First-principles data

compound & space group & case & functional & atomic volume [Å3/atom] & experiment \\
\hline
AuTe2I & Pmma & -1.2% biaxial strain in the (001) plane & PBEsol & 30 & unstrained AuTe2I (Pmma): volume 30.24 Å³/atom (diffraction) \\
SiC & R3m & - & optB88-vdW & 15 & SiC (P3m1): volume 10.33 Å³/atom (diffraction) \\
Pb$_{6}$Se$_{5}$Te & P$\bar{6}$m2 & - & LDA & 35 & - \\
Y$_{2}$Se$_{3}$ & Pnma & - & rev-vdW-DF2 & 24 & - \\